Computed values

Formula  Symmetry  Method  Result  measured
Bi2O2S  Pnma  HSE06  theoretical E_g (direct) 2.01 eV  -
orthorhombic IrPtSbTe2  Pna2_1  r²SCAN+rVV10  ΔE_f -0.3 eV per atom  -
rhombohedral CaPbFe2O6 (calcium lead iron oxide)  R32  r²SCAN+rVV10  maximum local moment m_max 3.55 Bohr magnetons; saturation magnetization 0.00 T; energy gain of the FM state over the most stable alternative spin configuration -10 meV per magnetic atom  -
CuO  P42/mmc  r²SCAN+rVV10  shear modulus of elasticity 27 GPa; Young's modulus 78 GPa  CuO (C2/c): shear modulus 47 GPa (polycrystal, measured elastic data extrapolated to full density), Young's modulus 125 GPa (polycrystal, measured elastic data extrapolated to full density)